First-principles data

compound  space group  case  functional  remark  result  lab value
LaY<sub>3</sub>Sb<sub>2</sub>Se<sub>2</sub>  Pm  -  DFT (PBEsol)  -  volume 27.0 Å³ per atom  -
SrSn4SeS4  Imm2  -  r2SCAN meta-GGA  -  mean interatomic distance between sulfur and its 6 nearest neighbouring atoms 2.951 Å  -
Rb<sub>2</sub>BiIO<sub>6</sub>  Fm-3m  on the lattice of K2BiIO6  PBE0  -  theoretical bandgap 3.23 eV  -
SrPb<sub>2</sub>F<sub>6</sub>  Immm  -  SevenNet-0 (machine-learned potential)  -  lowest zone-center optical phonon frequency (negative if imaginary) 51.31 cm⁻¹  -
Cs<sub>2</sub>AuI  R3m  -  PET-MAD-S 1.6 (machine-learned potential)  without LO-TO splitting  highest Γ-point phonon frequency 69 cm⁻¹  -
HgAlSBr  P3m1  -  rVV10  -  volume 27.5 Å³ per atom  -
ScNb<sub>2</sub>Si  P4/mmm  on the lattice of ScNb2Al  optB88-vdW  -  density of states N(E) averaged over approximately E<sub>F</sub> ± 0.2 eV 0.868 states/eV per atom  -
wurtzite SiGe  P6<sub>3</sub>mc  +2.4% shear strain between [11-20] and [0001]  rSCAN  -  elastic strain energy 1.936 meV/atom; shear stress τ 1.213 GPa  -
NH4At  Imm2  +1% biaxial strain in the (001) plane  PET-MAD-S 1.6 (machine-learned potential)  -  elastic strain energy 0.191 meV/atom; average in-plane normal stress (+ tensile, − compressive) 0.166 GPa  -
CsZnSb  P-6m2  -  r2SCAN meta-GGA  -  isotropic average of the lattice thermal conductivity tensor at 300 K 2.383 W/(m·K); lattice thermal conductivity κ<sub>⊥</sub> (normal to c) at 300 K 2.914 W/(m·K); κ<sub>ph</sub> ∥ c at 300 K 1.321 W/(m·K); directionally averaged lattice thermal conductivity at 300 K without isotope scattering 2.423 W/(m·K)  -
MgZrTiO<sub>5</sub>  Cmc2<sub>1</sub>  at 2 GPa  DFT (PBEsol)  -  low-frequency dielectric constant 20.3  -
fluorite-type SrCl<sub>2</sub>  -  -  r2SCAN meta-GGA  -  volume 28.5 Å³ per atom  volume = 28.30 Å³/atom (diffraction)
La<sub>6</sub>ZnGaIn<sub>4</sub>  I4/mmm  -  DFT (PBEsol)  -  aggregate compressional wave velocity V<sub>P</sub> 3.458 km s⁻¹; isotropic aggregate V<sub>S</sub> 1.800 km s⁻¹; Debye temperature Θ<sub>D</sub> from the average sound velocity 197.3 K  -
La<sub>2</sub>Sc<sub>3</sub>In<sub>2</sub>N<sub>7</sub>  R3m  -  r2SCAN meta-GGA  -  theoretical bandgap 0.85 eV  -
Zr<sub>4</sub>CN  I-4m2  -  DFT (PBEsol)  -  ρλ perpendicular to the c-axis 14.81 10⁻¹⁶ Ω m²; ρ<sub>0</sub> × λ (∥ c) 14.23 10⁻¹⁶ Ω m²; Hill-averaged Poisson ratio 0.251; aggregate compressional wave velocity V<sub>P</sub> 6.583 km s⁻¹; isotropic aggregate V<sub>S</sub> 3.794 km s⁻¹; Debye temperature Θ<sub>D</sub> from the average sound velocity 493.1 K  -
MoCu<sub>4</sub>  I4/mmm  -  DFT (PBEsol)  -  density of states N(E) averaged over approximately E<sub>F</sub> ± 0.2 eV 0.414 states/eV per atom; direction-averaged Drude plasma frequency 6.489 eV; in-plane Drude plasma frequency 7.312 eV; Drude ħω_p (c-axis component) 4.406 eV; direction-averaged ρλ 8.995 10⁻¹⁶ Ω m²; ρλ perpendicular to the c-axis 7.271 10⁻¹⁶ Ω m²  -